Calculated properties

Within PBE0, Ba2CuTeO6 (C2/m) is found to have a calculated band gap of 4.3 eV.
Within evGW0, BiO(IO3) (Pca2_1) (r2SCAN+rVV10 optimized structure) is found to have a calculated band gap of 4.0 eV. Experiment gives it an optical gap of 3.27 eV (indirect, hydrothermal photocatalyst powder, UV-vis diffuse reflectance Tauc).
orthorhombic GeS (Pnma) (on the r2SCAN+rVV10 structure) was studied in LC-ωPBE, where its calculated band gap equals 6.0 eV. Experimentally, GeS (Pnma) has a band gap of 1.6 eV.
skutterudite CoAs3 was studied in PBE, where its calculated band gap equals 0.0 eV. When it is measured, the band gap is 0.18 eV (skutterudite, polycrystal, hot-pressed, thermal gap from resistivity).
α-SnS (r2SCAN+rVV10 optimized structure) was studied in HSE06, changed by as much as spin-orbit coupling changes the semilocal one, where its calculated band gap equals 1.2 eV. When it is measured, the band gap is 1.09 eV (orthorhombic (GeS-type, Pnma), single crystal, 300 K, optical absorption).
Within mTASK, paraelectric SbSI (r2SCAN+rVV10 optimized structure) is found to have a calculated band gap of 2.5 eV. In experiments on it, the band gap is 1.89 eV (paraelectric orthorhombic Pnma, single crystal, 300 K, optical absorption spectroscopy).
claudetite (As2O3) (P2_1/c) (r2SCAN+rVV10 optimized structure) was studied in LC-ωPBE, where its calculated band gap equals 10.3 eV. Measurements on As2O3 (P21/c) find a band gap of 4.0 eV (monoclinic).
tetragonal zircon BiVO4 (I41/amd) was studied in SCAN, where its calculated band gap equals 2.9 eV.
K2B4O7 (P-1) was studied in r2SCAN0, where its calculated band gap equals 7.7 eV.
Within B3LYP, CuNb3O8 (P21/c) (on the r2SCAN structure) is found to have a calculated band gap of 2.1 eV. In experiments on CuNb3O8 (P21/c), the band gap is 1.3 eV (300 K).
Ba3GeS5 (Pnma) (r2SCAN+rVV10 optimized structure) was studied in HISS, where its calculated band gap equals 3.6 eV. Measurements on Ba3GeS5 (Pnma) find a band gap of 3.0 eV (orthorhombic, single crystal).
Within PBE0, AgNbO3 (Pbcm) (with r2SCAN cell and atomic positions) is found to have a calculated band gap of 3.9 eV. In experiments on AgNbO3 (Pbcm), the band gap is 2.8 eV (polycrystal, UV-vis absorption).
Ag2MoO4 (Fd-3m) was studied in r2SCANh, where its calculated band gap equals 3.3 eV. As measured, Ag2MoO4 (Fd-3m) has an optical gap of 3.38 eV (the highest of five samples, the lowest being 3.30 eV, at an unstated temperature, by diffuse reflectance, on a powder).
Within HLE17, MnI2 (P-3m1) (at the r2SCAN+U+rVV10 geometry) is found to have a calculated band gap of 2.4 eV. When MnI2 (P-3m1) is measured, the band gap is 4.4 eV (film, 1 layer, scanning tunnelling microscopy and spectroscopy).
AsSeI (P2_1/c) (r2SCAN+rVV10 optimized structure) was studied in QSGW, where its calculated band gap equals 2.6 eV.
Ca2MgSi2O7 (P-421m) was studied in SCAN, where its calculated band gap equals 5.2 eV. In experiments on it, the optical gap is 7.0 eV (roughly, between 10 K and room temperature, from the excitation spectra of Eu²⁺).